{"compound": "LaPtSb", "space_group": "P3m1", "method": "PET-MAD-S 1.6 (machine-learned potential)", "remark": "doubtful", "V/N [Å³ per atom]": 25.5}
{"compound": "Pb4HgSe2Te3", "space_group": "R3m", "method": "MACE-MPA-0 (machine-learned potential)", "V/N [Å³ per atom]": 32.3}
{"compound": "plattnerite (lead(IV) oxide)", "system": "+0.5% biaxial strain in the (110) plane", "method": "B3LYP", "V/N [Å³ per atom]": 14.5, "expt.": "unstrained PbO2 (P42/mnm): volume = 13.87 Å³/atom (diffraction)"}
{"compound": "V5Pd", "space_group": "Cmmm", "method": "r²SCAN+SOC", "V/N [Å³ per atom]": 13.4}
{"compound": "elemental fluorine", "space_group": "Fmmm", "system": "at 2 GPa", "method": "r²SCAN+D3(BJ)", "remark": "doubtful: two programs disagree under rVV10", "V/N [Å³ per atom]": 12.4}
{"compound": "WCrN", "space_group": "P4/nmm", "method": "HSE12s", "V/N [Å³ per atom]": 10.3}
{"compound": "WC-type niobium mononitride", "system": "-2% biaxial strain in the (10-10) plane", "method": "PET-OMat-S (machine-learned potential)", "V/N [Å³ per atom]": 10.8, "expt.": "unstrained NbN (P-6m2): volume = 10.44 Å³/atom (diffraction)"}
{"compound": "wurtzite-stannite MgCu2SiS4", "system": "-3.6% biaxial strain in the (010) plane", "method": "DFT-PBEsol", "V/N [Å³ per atom]": 17.7, "expt.": "unstrained MgCu2SiS4 (Pmn21): volume = 18.83 Å³/atom (293 K, diffraction)"}
{"compound": "K2BiRuO6", "space_group": "Fm-3m", "method": "SevenNet-0 (machine-learned potential)", "V/N [Å³ per atom]": 14.8}
{"compound": "K3HF2", "space_group": "P-3m1", "method": "DFT-PBEsol", "V/N [Å³ per atom]": 19.6}
{"compound": "MgZnO2", "space_group": "Pmmn", "system": "-0.75% biaxial strain in the (100) plane", "method": "rigid-ion Morse (force field)", "V/N [Å³ per atom]": 9.2}
{"compound": "laitakarite (Bi4Se3)", "space_group": "R-3m", "method": "rVV10", "V/N [Å³ per atom]": 31.9, "expt.": "volume = 30.08 Å³/atom (diffraction)"}